CuCoO3 (space group R-3) by DFT (r2SCAN) → atomic volume 8.9 Å^3/atom
β-BeO by hybrid DFT (HSE06) → atomic volume 7.1 Å^3/atom; vs expt.: volume = 6.97 Å³/atom (diffraction)
K7Gd4Cu4Mo8O40 (space group P1) by DFT (r2SCAN) → atomic volume 15.4 Å^3/atom
BaS (space group Cmcm) by r2SCAN+rVV10 → atomic volume 30.1 Å^3/atom; vs expt.: BaS (Fm-3m): volume = 32.58 Å³/atom (diffraction)
Cs4Ba3Mg10P10 (space group I4/mmm) by DFT (r2SCAN) → atomic volume 26.4 Å^3/atom
V6RuSi (space group Pm-3) by DFT (r2SCAN) → atomic volume 13.1 Å^3/atom
Li2MnO3 (space group R-3m) by r2SCAN+U → atomic volume 11.2 Å^3/atom; vs expt.: Li2MnO3 (C2/m): volume = 8.24 Å³/atom (diffraction)
Ba2YMoO6 (space group Fm-3m) by DFT (r2SCAN) → atomic volume 14.8 Å^3/atom
Li3Sn (space group R-3m) by DFT (r2SCAN) → atomic volume 17.9 Å^3/atom
Ba5SiO4Cl6 (space group C2/c) by r2SCAN+rVV10 → atomic volume 24.4 Å^3/atom; vs expt.: volume = 24.78 Å³/atom (diffraction)
RbTiCl3 (space group C2/m) by r2SCAN+U+rVV10 → atomic volume 26.5 Å^3/atom
LiInSn2 (space group P2_12_12_1) by DFT (r2SCAN) → atomic volume 29.4 Å^3/atom
Ca2ThI6 (space group P21/m) by r2SCAN+rVV10 → atomic volume 39.1 Å^3/atom
MnGeO4 (space group I4_1md) by DFT-PBEsol → atomic volume 9.3 Å^3/atom
LaTa8N (space group P4/nmm) by DFT (r2SCAN) → atomic volume 19.0 Å^3/atom
Rb2HgF4 (space group R3m) by hybrid DFT (HSE06) → atomic volume 22.0 Å^3/atom
Na2FeTiO4 (space group P2/m) by DFT (r2SCAN) → atomic volume 10.7 Å^3/atom
In2Mo3O12 (space group R3) by DFT (r2SCAN) → atomic volume 20.4 Å^3/atom
Sb2O3 (space group P21/c) by DFT (r2SCAN) → atomic volume 18.4 Å^3/atom; vs expt.: Sb2O3 (Fd-3m): volume = 17.10 Å³/atom (diffraction)
CaV2O6 (space group C2/m) by r2SCAN+rVV10 → atomic volume 12.1 Å^3/atom
LiMgAlAs2 (space group P-4m2) by r2SCAN+rVV10 → atomic volume 20.6 Å^3/atom
Y2Cu2O5 (space group Pna2_1) by DFT (r2SCAN) → atomic volume 13.1 Å^3/atom; vs expt.: volume = 13.07 Å³/atom (diffraction)
GdPd2Sn (space group Fm-3m) by DFT (r2SCAN) → atomic volume 19.6 Å^3/atom
Y(OH)Se (space group P6_3mc) by r2SCAN+D4 → atomic volume 16.0 Å^3/atom
GeTa2Te4 (space group Cmce) by DFT (r2SCAN) → atomic volume 28.3 Å^3/atom
CsZnScSe3 (space group Cmcm) by DFT (r2SCAN) → atomic volume 28.3 Å^3/atom
SrFeO3 (space group R-3m) by DFT (r2SCAN) → atomic volume 11.5 Å^3/atom
TaO2Cl2 (space group Cccm) by r2SCAN+rVV10 → atomic volume 18.6 Å^3/atom
Sc3As2 (space group P4/mbm) by DFT (r2SCAN) → atomic volume 19.8 Å^3/atom; vs expt.: Sc3As2 (Pnma): volume = 20.49 Å³/atom (diffraction)
Ba2Fe3O6Te (space group Fmm2) by DFT (r2SCAN) → atomic volume 21.0 Å^3/atom
Ca4CdZnS4 (space group I4/mmm) by r2SCAN+rVV10 → atomic volume 23.6 Å^3/atom
AlNbO4 (space group F-43m) by DFT-PBE → atomic volume 24.1 Å^3/atom